Crystal, Space group, Case, expt., Theory, Remark, Result
MgSn3O4, Cm, -, -, DFT-LDA, -, mh* (harmonic average over directions) 2.160 m₀
CsHSO4, P21/c, -, -, HSE06@PBE, -, theoretical Eg (direct) 7.540 eV
Fe2RhCo, Cmcm, "+3% biaxial strain parallel to (001), zero out-of-plane strain", -, DFT (PBE), doubtful, strain energy 27.96 meV per atom
PtAg4, Immm, -, -, DFT (PBEsol), -, formation energy from the elements 0.0 eV atom⁻¹
Na6CTe, P-6m2, -, -, MACE-MPA-0 (machine-learned potential), -, average volume per atom 26 Å3/atom
SrHfRu4Si4, C2/m, +0.8% biaxial strain in the (010) plane, -, RPBE, -, D(E) averaged from about 0.2 eV below to about 0.2 eV above EF 0.493 states/eV per atom
Li4TeSeO8, Amm2, -1.5% equibiaxial strain in (001), -, HSE06@PBE, -, theoretical Eg 4.3 eV
Ga2TeSe, -, "sheet, +3% uniaxial strain along a shortest lattice vector", -, DFT (PBE), -, mean nearest-neighbour (NN) spacing 2.540 angstrom; vertical distance between the top and bottom atoms 4.879 angstrom; shortest center-to-vertex distance in the Te coordination polyhedron 2.662 angstrom; distance from Te to its farthest first-shell neighbor 2.679 angstrom; resulting in-plane strain in the transverse direction -0.677 %
wurtzite cadmium selenide, P6_3mc, "+2.4% biaxial strain parallel to (0001), zero out-of-plane strain", -, r2SCAN meta-GGA, -, lowest Γ-point phonon frequency excluding acoustic modes (imaginary reported as negative) 37.43 cm-1
rhombohedral tungsten disulfide, -, -, volume = 17.74 Å³/atom (diffraction), rev-vdW-DF2, -, average volume per atom 18 Å3/atom
CdZnAsI, P3m1, -, -, PBE+D3(BJ), -, bulk modulus B0 31 GPa
ordered Cd0.5Hg0.5Se, P4/mmm, input structure: Amm2 (No. 38), -, DFT (PBEsol), -, average volume per atom 23 Å3/atom
AlBAs2, Amm2, -, -, rev-vdW-DF2, doubtful, b lattice parameter 7.088 angstrom
OsAl2, I4/mmm, -1.6% equibiaxial strain in (001), -, PET-OMAD-S (machine-learned potential), -, lowest Γ-point phonon frequency excluding acoustic modes (imaginary reported as negative) 245.4 cm-1
BiTiO3, Pm-3m, -, -, PET-OMat-S (machine-learned potential), -, lowest Γ-point phonon frequency excluding acoustic modes (imaginary reported as negative) -86.07 cm-1
Au2BiSbTe4, Cc, -, -, r2SCAN+rVV10, -, theoretical Eg 0.0 eV
ZrTiCo2P2, P-4m2, -, -, DFT (PBEsol), -, second-order elastic constant C13 122.6 GPa; second-order elastic constant C33 326.1 GPa; second-order elastic constant C44 94.96 GPa; νH 0.279; polycrystalline longitudinal elastic wave velocity vl 7.159 km/s; transverse sound velocity vt of the polycrystalline aggregate 3.966 km/s
ordered Ga0.5Al0.5Sb, P3m1, -, -, DFT (PBEsol), -, average volume per atom 29 Å3/atom
InGa5N6, Cm, +3% uniaxial strain along [001], -, GFN1-xTB (tight binding), -, strain energy 5.965 meV per atom; uniaxial tensile stress (negative in compression) 4.665 GPa
ordered PtSe1.5Te0.5, -, two-dimensional crystal, -, PBE+D3(BJ), doubtful, work function 4.9 eV
Cd2SeTe, R3m, -, -, DFT (PBE), -, average volume per atom 33 Å3/atom
ordered K0.5Na1.5Ga3, I4mm, at 3 GPa, -, r2SCAN meta-GGA, doubtful: the gap is so narrow that the bands may be crossed or inverted, theoretical Eg (direct) 0.591 eV
NaPO3, R3m, -, -, DFT-LDA, -, conduction-band effective mass 0.58 m₀
W2Mo2STe7, Cm, -, -, r2SCAN meta-GGA, doubtful: it includes the strain energy of another functional's geometry, formation energy from the elements -0.3 eV atom⁻¹